Simulation summary

Task: estimate the HSEsol result for NaBi2TaO6 (space group R3) (-3% biaxial strain in the (10-10) plane).
Answer: theoretical lowest direct bandgap 4.121 eV

Q: What does SCAN give for NaNbS2 (space group P-6m2)?
A: The theoretical lowest direct bandgap is 1.479 eV.

Task: estimate the DFT-LDA result for thortveitite (Sc2Si2O7) (space group C2/m) (at 6 GPa).
Answer: theoretical lowest direct bandgap 4.623 eV

Q: What does HSEsol give for ceria (CeO2) (space group Fm-3m) (-2.4% biaxial strain in the (001) plane)?
A: The theoretical lowest direct bandgap is 3.831 eV.
As measured, unstrained CeO2 (cubic fluorite, Fm-3m) has a smallest direct gap of 3.27 eV (powder, UV-vis absorption).

Q: What does hybrid DFT (HSE06) give for BaMgP2Sr (space group Cmc2_1, #36)?
A: The theoretical lowest direct bandgap is 1.884 eV.

Task: estimate the evGW@r²SCAN result for HgRb2Se2 (space group I4/mmm, #139).
Answer: theoretical lowest direct bandgap 4.096 eV

Task: estimate the rSCAN result for AlBN2 (space group R3m, #160) (+1.5% shear strain between [1-100] and [0001]).
Answer: theoretical lowest direct bandgap 4.435 eV

Task: estimate the DFT (r2SCAN) result for CaCdTe4Zn2 (space group P-4m2, #115).
Answer: theoretical lowest direct bandgap 1.575 eV

Q: What does DFT (PBEsol) give for At3Ca5P3Sr (space group Cm, #8) (at 3 GPa)?
A: The theoretical lowest direct bandgap is 1.638 eV.

Task: estimate the hybrid DFT (HSE06) result for BaBrNSr (space group R3m, #160).
Answer: theoretical lowest direct bandgap 2.800 eV

Q: What does hybrid DFT (HSE06) give for Ba4Ge3O10 (space group I4/mmm, #139)?
A: The theoretical lowest direct bandgap is 2.204 eV.

Task: estimate the vdW-DF result for Al2CO (space group R-3m) (+2% biaxial strain in the (11-20) plane).
Answer: theoretical lowest direct bandgap 0.449 eV

Q: What does r²SCAN+D3(BJ) give for In2SSe (space group Cm, #8) (+2% uniaxial strain along [010], other dimensions held)?
A: The theoretical lowest direct bandgap is 1.705 eV.

Q: What does PBE0 give for AlAs2B (space group R3m, #160)?
A: The theoretical lowest direct bandgap is 2.082 eV.

Q: What does hybrid DFT (HSE06) give for 8H-CSi (-3% uniaxial strain along [1-100])?
A: The theoretical lowest direct bandgap is 3.777 eV.
Experimentally, unstrained CSi (cubic, F-43m) has a smallest direct gap of 6.0 eV (300 K).

Q: What does r²SCAN+D3(BJ) give for CGa4O4 (space group I-4, #82) (+1% uniaxial strain along [110])?
A: The theoretical lowest direct bandgap is 2.561 eV.

Q: What does HSEsol give for PbSnO3 (space group R-3) (at 6 GPa)?
A: The theoretical lowest direct bandgap is 3.869 eV.
Measurements on PbSnO3 (Fd-3m) at ambient pressure find a band gap of 2.8 eV (powder, UV-vis diffuse reflectance).

Task: estimate the hybrid DFT (HSE06) result for Al3BP3As (space group Pmm2) (+1% biaxial strain in the (001) plane).
Answer: theoretical lowest direct bandgap 1.494 eV

Q: What does B1WC give for SSeSi (space group Ima2, #46) (+1% biaxial strain in the (010) plane)?
A: The theoretical lowest direct bandgap is 3.840 eV.

Q: What does DFT (r2SCAN) give for LiO (space group P-6m2)?
A: The theoretical lowest direct bandgap is 2.829 eV.
Experiment gives LiO (P63/mmc) an optical gap of 3.0 eV (powder, 295 K, UV/Vis diffuse reflectance).

Q: What does DFT-LDA give for AsAuO2 (space group P2_1/m, #11) (+1.6% biaxial strain in the (001) plane)?
A: The theoretical lowest direct bandgap is 1.732 eV.

Q: What does DFT (PBEsol) give for BeHgMg2Se4 (space group R3m, #160)?
A: The theoretical lowest direct bandgap is 0.757 eV.

Task: estimate the HSE06@PBE result for HgO2Rb2 (space group I4/mmm, #139) (-1% biaxial strain in the (110) plane).
Answer: theoretical lowest direct bandgap 3.725 eV

Task: estimate the DFT (PBEsol) result for Hf2O8SiSn (space group Cmm2, #35).
Answer: theoretical lowest direct bandgap 2.899 eV